First-principles data

Crystal; Space group; Method; Volume [Å³ per atom]; observed
AgSbTe2; P4/mmm; GGA-PBE; 28.6; volume = 27.91 Å³/atom (293 K, diffraction)
B8 Mo1 W1; C2/m; PET-MAD-S 1.6 (machine-learned potential); 8.4; -